DFT results

1. Cu₂YBaO₅ (space group P4/mmm), -2.25% biaxial strain in (001), no Poisson relaxation: r2SCAN N(E) within ~0.2 eV of EF 0.433 states/eV per atom, half-trace of the in-plane stress tensor (compression negative) -10.89 GPa
2. TaPO (space group P2₁/c): PBE P-site bond length averaged over the 4 nearest neighbours 2.583 Å
3. In3GaAs4 (space group P-43m), +1.6% uniaxial strain along [111], other dimensions held: vdW-DF-cx calculated band gap 0.00 eV; vs measured: unstrained In3GaAs4 (alloy, F-43m): band gap 0.57 eV (13 K, photoluminescence)
4. Al₄YBN₆ (space group P3m1): AM05 hole effective mass mh* harmonically averaged over directions 0.739 m_e
5. NbTaNa₂O₆ (space group R3), [11̄00], [0001] shear strain component = +0.75%: PBE0@PBE calculated direct band gap 7.043 eV
6. ordered W₀.₅Mo₀.₅N (space group P3m1), P3m1-type order, 12% pairs of dissimilar atoms: PET-OMat-S (machine-learned potential) total energy minus that of the P3m1 configuration in which 6% of pairs are unlike 20.80 meV atom⁻¹
7. Sr₂N (space group R3̄m), in the Ca₂N lattice: r2SCAN+D3(BJ) N(E) within ~0.2 eV of EF 0.353 states/eV per atom, average vF 4.224 10⁵ m/s
8. PdPBr (space group P212121), -1.5% biaxial strain in the (100) plane: PBE lattice parameter a 5.828 Å, b 6.628 Å, cell length c 6.648 Å, mass per unit volume 5.621 g/cm3, mean distance to the closest neighbouring atom 2.329 Å, minimum first-shell distance around Pd 2.319 Å